orthorhombic Er2Se2S (#71), hydrogen in an interstitial position | the study of a defect (r²SCAN+rVV10, against HSE06's band edges) | defect formation energy E_f (EF at midgap, most favorable chemical potentials) 0.95 eV
CrB-type CaSi (#63) | r2SCAN meta-GGA | atomic volume 23.6 Å³/atom; vs experiment: volume 24.22 Å³/atom (diffraction)
stannite-type Cu2HgSnS4 | r2SCAN meta-GGA | ΔHf -0.39 eV atom⁻¹
monoclinic ZrTaSe4 (#10) | r²SCAN+rVV10 | atomic volume 23.6 Å³/atom
Si doped with 2×10¹⁴ cm⁻³ B under +0.45% strain | effective-mass theory with HSE06 parameters and dopant level | impurity ionization energy 35.6 meV | r_rms 2.95 nm
Rb3YAs2 (Ibam) | r²SCAN+rVV10 | total magnetic moment per atom 0.00 μB/atom
orthorhombic UO2Br2 (#62) | r2SCAN meta-GGA | atomic volume 23.6 Å³/atom
UCr2Si2 (I4/mmm) | DFT (PBE) | ΔHf -0.25 eV atom⁻¹
tetragonal CsNaS (#129) | HSE06 hybrid DFT | calculated smallest direct gap 3.74 eV
cubic YPt (#221) | r²SCAN+rVV10 | ρ 11.31 g cm⁻³ | energy relative to competing phases 68 meV per atom | cohesive energy 6.49 eV atom⁻¹ | D(EF) 0.50 per eV per atom
hexagonal NaTc3Rh3P4 (#187) | DFT (PBEsol) | atomic volume 13.8 Å³/atom
trigonal LuTe2 (#164) | r²SCAN+rVV10 | total magnetic moment per atom 0.00 μB/atom
(011)-oriented orthorhombic PdPtGe surface (#62) | r2SCAN meta-GGA | vacuum work function 4.80 eV
trigonal LiLaNH (#156) | r2SCAN meta-GGA | ρ 4.04 g cm⁻³ | cohesive energy 3.98 eV atom⁻¹
hexagonal ThPt6B2 (#187) | r2SCAN meta-GGA | atomic volume 16.8 Å³/atom
orthorhombic GdCu (#62) | r2SCAN meta-GGA | ρ 8.30 g cm⁻³ | energy relative to competing phases -27 meV per atom | cohesive energy 4.14 eV atom⁻¹ | D(EF) 0.78 per eV per atom